Calculated properties

When Ga4P2AsSb (Pmm2) is calculated with PBEsol, the density is 4.928 g/cc, the mean nearest-neighbour (NN) spacing is 2.420 angstrom, the unit-cell edge length a is 4.002 angstrom, the unit cell dimension b is 8.009 angstrom, the lattice parameter c is 5.652 angstrom and the average nearest-neighbor distance at the 4-coordinate Ga site is 2.453 angstrom. When LaLuSi2O7 (C2) is calculated with MACE-MPA-0+D3(BJ) (machine-learned potential), the volume is 13.4 Å³ per atom. When Li3BiTe4 (I-42m) is calculated with PET-OMAD-S (machine-learned potential), the volume is 31.6 Å³ per atom. When WTi3Te8 (Imm2) is calculated with PET-OMAD-S (machine-learned potential) (remark: doubtful: it includes the strain energy of another functional's geometry), the ΔE_f is -0.46 eV per atom. When NaLiNb2O6 (R3) ((0001) biaxial strain, ε = +0.8%) is calculated with PBE, the computed E_g is 3.98 eV. We ran Stillinger-Weber (force field) on cubic ZnS (uniaxial [111] strain of +2%, laterally clamped) and found that its lowest optical phonon frequency at Γ (imaginary shown as negative) is 463.9 cm^-1. When TaRuC2 (P4/mmm) is calculated with SCAN, the ΔE_f is 0.15 eV per atom. We ran PBE on WMoN2 (P3m1) ((0001) biaxial strain, ε = +1.5%) (remark: doubtful) and found that its strain energy is 8.145 meV atom⁻¹. We ran RPBE on hexagonal Pd2Ge and found that its DOS within ~0.2 eV of E_F is 0.215 states/eV per atom. We ran MACE-MPA-0 (machine-learned potential) on SiC (P63/mmc) and found that its ΔE (vs. P3m1 phase) is 895.6 meV atom⁻¹. When HfTa4NbC6 (P3m1) (ε_[11-20] = +1.2%, uniaxial) is calculated with PBEsol, the volume is 11.2 Å³ per atom. We ran PBE on C15 YFe2 (Fd-3m) and found that its DOS within ~0.2 eV of E_F is 1.064 states/eV per atom, its degree of spin polarisation around E_F is -8.82 % and its highest spin magnetic moment among all atomic sites is 1.934 μB. Experiment gives it an ordered moment of 1.77 μB (MgCu2 type, for Fe). When Be3MnAu3Hg (R3) ((0001) biaxial strain, ε = -1.5%) is calculated with PBEsol, the magnetization M is 0.00 μB per atom. When BiSbSe2Te (R3m) is calculated with HSE06, the computed E_g is 0.46 eV. In the lab, BiSbSe2Te (phase not stated) shows a band gap of 0.3 eV (single crystal, approximate, bulk gap of topological insulator). We ran PET-OMat-S (machine-learned potential) on AlGe2TaO6 (Fm-3m) (at 5 GPa) and found that its volume is 11.3 Å³ per atom. We ran PET-MAD-S 1.6 (machine-learned potential) on AgGaB4C4 (P2/m) and found that its volume is 10.2 Å³ per atom. When Zn2PbBi (Pm) is calculated with PBE, the ΔE_f is 0.09 eV per atom. We ran PBE on NbTi3O8 (C2/m) (-0.75% biaxial strain in the (001) plane) (remark: doubtful) and found that its DOS within ~0.4 eV of E_F is 0.354 states/eV per atom and its degree of spin polarisation around E_F is 18.24 %. We ran PET-OMat-S (machine-learned potential) on AgScO2 (R-3m) (same cell size and shape as KScO2) and found that its lowest optical phonon frequency at Γ (imaginary shown as negative) is -64.60 cm^-1. When rock-salt CsCl (Fm-3m) (at 4 GPa) is calculated with PET-OMat-S (machine-learned potential), the volume is 36.4 Å³ per atom. When CsCl (Fm-3m) at ambient pressure is measured, the volume is 43.24 Å³/atom (diffraction). When CrTiCN (Cm) (-1.2% biaxial strain in the (001) plane) is calculated with PBEsol, the unit-cell edge length a is 5.001 angstrom, the unit cell dimension b is 2.955 angstrom, the lattice parameter c is 5.067 angstrom, the density is 5.928 g/cc, the mean nearest-neighbour (NN) spacing is 2.038 angstrom and the shortest Ti–X distance (X in the first shell) is 2.071 angstrom. We ran PET-MAD-S 1.6 (machine-learned potential) on Zn3InAlO6 (R3m) (+2% uniaxial strain along [0001], other dimensions held) and found that its strain energy is 3.933 meV atom⁻¹ and its uniaxial stress (+ tensile, − compressive) is 5.438 GPa. When SnHgSeTe (Pmm2) (+4.5% uniaxial strain along [010], other dimensions held) is calculated with PBE+SOC, the computed E_g is 0.00 eV. We ran r2SCAN on rhombohedral Sb (R-3m) and found that its volume is 31.5 Å³ per atom. Experiment gives Sb (R-3m) a volume of 30.20 Å³/atom (diffraction). When ScGaAl2N4 (P-42m) is calculated with LAK, the hole eff. mass (directional harmonic avg.) is 2.101 m_0. When spinel ZnIn2O4 (Fd-3m) is calculated with PBE, the Hill-averaged shear modulus G_H is 57.75 GPa, the Hill Young's modulus E_H is 151.6 GPa, the elastic stiffness coefficient c11 is 194.7 GPa, the elastic stiffness coefficient c12 is 104.9 GPa and the elastic stiffness coefficient c44 is 68.36 GPa. We ran PBEsol on B2 ErZn and found that its density is 8.971 g/cc, its mean nearest-neighbour (NN) spacing is 3.036 angstrom, its unit-cell edge length a is 3.505 angstrom and its average nearest-neighbor distance at the 8-coordinate Er site is 3.036 angstrom. Experimentally, it has a = 3.531 Å (CsCl type). We ran PBE on SnC (P63mc) and found that its computed E_g is 0.71 eV. When NbCrGe (P-62m) (ε_[0001] = +1.5%, uniaxial) is calculated with TPSS, the DOS within ~0.2 eV of E_F is 0.586 states/eV per atom. We ran PBE+U on PbCrGeO5 (C2/c) and found that its unit-cell edge length a is 6.912 angstrom, its unit cell dimension b is 9.080 angstrom, its lattice parameter c is 7.252 angstrom and its conventional unit cell angle β is 114.0 °. We ran MACE-MPA-0 (machine-learned potential) on TaNbMo2Co8 (P3m1) (ε_[1-100] = -1%, uniaxial) and found that its volume is 12.5 Å³ per atom. We ran SevenNet-0 (machine-learned potential) on ReRh3 (P63/mmc) and found that its volume is 14.4 Å³ per atom.